MgZn3O4 (I-42m), +2.4% biaxial strain in the (001) plane
functional: AM05
calculated band gap: 1.34 eV
experiment: MgZn3O4 (alloy, P63mc): band gap 3.83 eV (film, optical absorption)

TiFeO4 (C222), -1.5% uniaxial deformation along [110]
functional: PBEsol
longest distance from Ti to its first shell of neighbours: 1.996 Å
mean transverse strain: 0.620 %

Zr4CdAlC2 (P-6m2), (0001) plane strained biaxially by -1.5%
functional: PBE
density of states within about 0.2 eV of the Fermi level: 0.582 states/eV per atom
energy relative to the unstrained cell: 7.830 meV/atom
mean in-plane stress, positive in tension: -4.417 GPa

Hf2WTiO8 (Pm), (001) plane strained biaxially by -0.8%
functional: revPBE
density of states within about 0.4 eV of the Fermi level: 0.330 states/eV per atom
spin polarisation near the Fermi level: 33.61 %
largest spin moment on one atom: 0.403 μB

cadmium metagermanate (R-3c)
functional: MACE-MPA-0 (machine-learned potential)
lowest optical phonon at the zone centre (negative if imaginary): 35.56 cm⁻¹

Hg5Sb (R32)
functional: PBEsol
density of states within about 0.2 eV of the Fermi level: 0.397 states/eV per atom

tetragonal strontium magnesium tungstate, (001) plane strained biaxially by -1%
functional: PBE
energy relative to the unstrained cell: 1.989 meV/atom
mean in-plane stress, positive in tension: -2.297 GPa

HfSnS4 (C2/m), -1.2% uniaxial strain along [001]
functional: PBE+D3(BJ)
remark: doubtful
density of states within about 0.2 eV of the Fermi level: 0.056 states/eV per atom

2H-tin(IV) sulfide (P-3m1), (0001) plane strained biaxially by -0.8%
functional: PBE+D3(BJ)
volume: 22.3 Å³/atom

SiSb2O7 (P63/m)
functional: PBE
elastic constant C33: 109.6 GPa
elastic constant C44: 19.32 GPa
longitudinal speed of sound in a polycrystal: 4.181 km/s

CsCrTa2O7 (Pmc21)
functional: PBE+U
net moment: 0.27 μB/atom

ordered CsAuI1.5Cl1.5 (Fmm2), -3.6% uniaxial deformation along [001]
functional: PBE
volume: 39.1 Å³/atom

KBaPbNbO6 (F-43m)
functional: PBEsol
calculated smallest direct gap: 1.463 eV

η-Hf3N2 (R-3m)
functional: PW91
calculated band gap: 0.00 eV

InBAs2 (P3m1)
functional: PBEsol
density: 5.670 g/cm³
mean distance to the nearest neighbour: 2.225 Å
lattice constant a: 3.763 Å
lattice constant c: 6.581 Å
mean distance from the As site to its first shell of neighbours: 2.209 Å

tetragonal bismuth oxide bromide (P4/nmm), +1.5% uniaxial deformation along [100]
functional: r2SCAN+D3(BJ)
energy relative to the unstrained cell: 1.284 meV/atom
uniaxial stress, positive in tension: 1.330 GPa

SbB2N3 (R-3c)
functional: rev-vdW-DF2
remark: doubtful
lattice constant c: 18.04 Å

PtPdAuIn (Pmm2), (001) plane strained biaxially by -1%
functional: PBE
lattice constant a: 3.002 Å
lattice constant b: 3.790 Å
lattice constant c: 6.007 Å
density: 14.90 g/cm³
mean distance to the nearest neighbour: 2.836 Å
shortest distance from Pd to its first shell of neighbours: 2.835 Å

MgCdHf2O6 (R3), +1.12% shear strain between [0001] and [11-20]
functional: PBE0@PBE
calculated smallest direct gap: 6.139 eV

face-centered cubic palladium
functional: GFN1-xTB (tight binding)
volume: 15.8 Å³/atom
experiment: volume 14.71 Å³/atom (diffraction)

Zn5Hg2SeTe6 (Imm2)
functional: Stillinger-Weber (force field)
lowest optical phonon at the zone centre (negative if imaginary): 29.84 cm⁻¹

ordered Ga0.5Al0.5N (P3m1)
functional: PET-MAD-S 1.6+D3(BJ) (machine-learned potential)
elastic constant C44: 103.1 GPa
Poisson's ratio (Hill average): 0.251
Vickers hardness (empirical estimate): 17.86 GPa
longitudinal speed of sound in a polycrystal: 8.616 km/s
transverse speed of sound in a polycrystal: 4.968 km/s
elastic Debye temperature: 742.9 K

ordered Si0.5Ge0.5 (Pmma)
functional: HSE06@PBE
calculated band gap: 0.86 eV
experiment: Si0.5Ge0.5 (alloy, amorphous): optical gap 1.45 eV (film, hydrogenated a-Si,Ge:H, about 50 at.% Ge, glow discharge, Tauc plot)

Ti4N4SO (Cm)
functional: HSEsol
calculated band gap: 2.68 eV